First-principles data

We ran BEEF-vdW on In3Al2AsSb4 (R3m) (-1% biaxial strain in the (0001) plane) and found that its energy relative to the unstrained cell is 1.899 meV/atom and its mean in-plane stress, positive in tension is -0.931 GPa.
When tetragonal AuNb (P4/nmm) is calculated with optB88-vdW, the formation energy is -0.1 eV per atom.
We ran r2SCAN on monoclinic gallium sesquisulfide (at 8 GPa) and found that its lattice constant a is 10.62 Å, its lattice constant b is 6.138 Å, its lattice constant c is 6.803 Å, its density is 4.117 g/cm³ and its change in volume is -13.51 %. Experimentally, Ga2S3 (Cc) has a = 11.121, b = 6.409, c = 7.012 Å (powder, synchrotron X-ray diffraction, on the paper's own axes). Experimentally, Ga2S3 (monoclinic, Cc) at ambient pressure has a density of 3.7 g/cm³ (298 K).
When Nb4Ru3Mo2 (P-3m1) is calculated with MACE-MPA-0 (machine-learned potential), the lowest optical phonon at the zone centre (negative if imaginary) is 107.2 cm⁻¹.